Calculated properties

At the r2SCAN+rVV10 level, MnP-type MoAs (Pnma) shows a volume of 16.1 Å³/atom. At the DFT (PBEsol) level, cubic WPd₃ (Pm-3m, #221) shows a volume of 14.7 Å³/atom. According to GW (G0W0@r2SCAN), monoclinic Cd₆S₂SeTe₃ (Cm, #8) has a calculated band gap of 1.28 eV. At the r2SCAN meta-GGA level, B27-titanium monoboride (-1.2% (010) biaxial strain) shows a longest distance from Ti to its first shell of neighbours of 2.507 Å and a strain normal to the (010) plane of 0.330 %. According to DFT (PBEsol), hexagonal Sc₃AuGa₃Ge₂ (P-62m, #189) has a density of states within about 0.2 eV of the Fermi level of 0.535 states/eV per atom. According to rVV10, tetragonal CuAlSnSe₄ (I-4, #82) has a volume of 25.7 Å³/atom. At the DFT (PBEsol) level, Ni5Si (Cmmm) (-0.8% biaxial strain in the (001) plane) shows a lattice constant a of 3.474 Å, a lattice constant b of 10.15 Å, a lattice constant c of 3.517 Å, a density of 8.610 g/cm³, a mean distance to the nearest neighbour of 2.412 Å and a shortest distance from Si to its first shell of neighbours of 2.404 Å. At the HISS+SOC level, tetragonal Ba₂IrO₄ (I4/mmm, #139) (+2% (001) biaxial strain, out-of-plane dimension fixed) shows a calculated band gap of 0.00 eV. In the lab, Ba2IrO4 (I4/mmm) shows a band gap of 0.11 eV (film, 295 K, optical absorption edge). According to DFT-LDA, orthorhombic W₄Pd (Fmmm, #69) has a density of states within about 0.2 eV of the Fermi level of 0.577 states/eV per atom. At the DFT (PBEsol) level, orthorhombic LaCoH₅ (Immm, #71) (at p = 6 GPa) shows a volume of 8.0 Å³/atom. According to HSE06 hybrid DFT, monoclinic K₂Cu₃Br₅ (C2/m, #12) has a calculated band gap of 3.07 eV. At the rev-vdW-DF2 level, orthorhombic MgCa₂ZnO₄ (Pmm2, #25) shows a volume of 14.1 Å³/atom. At the DFT-LDA level, tetragonal VRh₈ (I4/mmm, #139) (at p = 6 GPa) shows a density of states within about 0.2 eV of the Fermi level of 1.071 states/eV per atom. According to DFT (PBEsol), AgCdF3 (Pm-3m) has a mean electron effective mass of 0.42 m_e. According to HSE06+D3, monoclinic Si₂H₂Cl₄ (P2₁/c, #14) (at p = 2 GPa) has a lattice constant a of 6.860 Å, a lattice constant b of 6.175 Å, a lattice constant c of 8.076 Å, a density of 2.018 g/cm³, a mean distance to the nearest neighbour of 1.752 Å and a shortest distance from Si to its first shell of neighbours of 1.468 Å. At the DFT (PBEsol) level, Mg3Pt3Ga2 (Immm) shows a formation energy of -0.66 eV/atom. At the HISS level, orthorhombic Sr₂InBi₅ (Cmmm, #65) (sheared by +2.25% between the [100] and [010] axes) (remark: doubtful: it relaxed to a cell whose proportions differ from the given one's by over 8%) shows a calculated band gap of 0.00 eV. According to DFT (PBEsol), tetragonal Fe₆Cu₃PdNi₂ (P4/mmm, #123) (-2.25% (001) biaxial strain) has a volume of 11.3 Å³/atom. According to PET-OMat-S (machine-learned potential), LiAgScAlS4 (I-4) has a bulk modulus of 47 GPa. According to MS1, Mo4AlSn (I422) has a volume of 16.7 Å³/atom. At the B1WC level, cubic CdCoAl₄O₈ (F-43m, #216) shows a net magnetic moment of 0.21 μB/atom. According to r2SCAN+rVV10, Pb2Sc2O5 (P4/mmm) (on the lattice of Ba2Sc2O5) has a hole mass (harmonic mean over directions) of 0.735 m_e. According to r2SCAN meta-GGA, orthorhombic In₄GaAs₃Bi₂ (Imm2, #44) (constrained to the In₄GaAs₃Sb₂ lattice) has a density of states within about 0.2 eV of the Fermi level of 0.469 states/eV per atom. At the evGW@r2SCAN level, monoclinic In₂Ga₃P₄As (Cm, #8) (at p = 6 GPa) shows a calculated band gap of 1.99 eV.